Formula & Symmetry & System & measured & Functional & Result \\
\hline
CuCdF4 & R-3 & - & - & GGA-PBE & density 4.35 g/cm³; energy above the lowest-energy combination of other phases 45 meV per atom; energy of cohesion 3.29 eV per atom \\
NH4H2PO2 & Cmme & - & density 1.634 g/cm³ (298 K) & r2SCAN+D4 & density 1.69 g/cm³; energy above the lowest-energy combination of other phases 21 meV per atom \\
LiBS2 & Pna21 & - & - & HSE & computed direct band gap 4.52 eV \\
MnCuGe & P63mc & - & - & r²SCAN & volume 14.7 A^3/atom \\
cadmium ferrite (CdFe2O4) & - & - & CdFe2O4 (alloy, Fd-3m): smallest direct gap 2.1 eV (film, 130 nm, optical absorption) & r2SCAN+U & computed direct band gap 2.44 eV \\
LuHfNbO6 & P-1 & - & - & r²SCAN & formation enthalpy -3.51 eV per atom \\
Cs4HgBiP & R3m & - & - & GGA-PBE & volume 53.0 A^3/atom \\
PSF3 & Pnma & - & - & r2SCAN+D4 & E_latt 33.8 kJ mol⁻¹ \\
EuRuIrAs2 & P4/nmm & - & - & r²SCAN & density 10.20 g/cm³; energy of cohesion 5.01 eV per atom; DOS(EF) 0.55 per eV per atom \\
K2AgBS3 & P-1 & - & - & r2SCAN+rVV10 & energy above the lowest-energy combination of other phases 28 meV per atom \\
orthorhombic perovskite KCdF3 & - & - & - & r²SCAN & density 4.28 g/cm³; energy above the lowest-energy combination of other phases -30 meV per atom; energy of cohesion 3.62 eV per atom \\
NaCo3O4 & I-42m & - & - & r2SCAN+U & formation enthalpy -1.30 eV per atom \\
ZnBe2N2 & R-3m & - & - & HSE & volume 8.9 A^3/atom \\
BeBrCl & Ima2 & - & - & HSE & formation enthalpy -1.36 eV per atom \\
CsMoF6 & P-1 & - & CsMoF6 (R-3): formation enthalpy -2117 kJ/mol, or -2.743 eV/atom (298 K, alkaline hypochlorite hydrolysis calorimetry) & r2SCAN+U & formation enthalpy -2.88 eV per atom \\
NiMo2S4 & P-1 & - & - & r²SCAN & highest magnetic moment on any atom 1.13 μ_B; magnetization 0.00 T; modulus of the electron spin polarization P(EF) 0.0 %; min(E_non-FM) − EFM -21 meV per magnetic atom \\
CaNi3O6 & C2/m & compare: mixture & - & RPBE against the same mixture & E_RPBE(compound) − E_RPBE(competing-phase mixture) -25 meV per atom \\
LaBiSb4 & P21/m & - & - & r²SCAN & formation enthalpy -0.50 eV per atom \\
RbSr2Br5 & I4/mcm & - & - & HSE & computed direct band gap 5.65 eV \\
Be4NpN4 & I4/m & - & - & r²SCAN & volume 8.4 A^3/atom \\
VCrRh6 & Fm-3m & - & - & r²SCAN & shear modulus 156.7 GPa; elastic modulus 390 GPa \\
Rb2KFeF5 & P4/nmm & - & - & r2SCAN+U & formation enthalpy -2.84 eV per atom \\
Ba2SrPb2O7 & Cmc21 & - & - & r²SCAN & high-frequency dielectric constant ε∞ (r2SCAN) 5.07 \\
RuPtAl2 & P4/mmm & - & - & r²SCAN & volume 13.7 A^3/atom \\
PbCu3V2O8Cl2 & Ibam & - & - & r²SCAN & formation enthalpy -1.66 eV per atom \\
HfCoH7 & F-43m & - & - & r²SCAN & volume 6.7 A^3/atom \\
MnV2O7 & C2 & - & - & r²SCAN & volume 12.4 A^3/atom \\
LiGaSn & P63mc & - & - & r²SCAN & formation enthalpy -0.27 eV per atom \\
K4Li3As7Te7O42 & P312 & - & - & r2SCAN+rVV10 & density 4.65 g/cm³; energy above the lowest-energy combination of other phases 0 meV per atom \\
LiMgBN2 & I-4m2 & - & - & HSE & net magnetic moment μ 0.00 Bohr magnetons per atom \\
Cs2BiInI6 & C2/m & - & - & r²SCAN & volume 49.4 A^3/atom \\
TlMn3CrO8 & R-3m & - & - & r²SCAN & volume 14.8 A^3/atom \\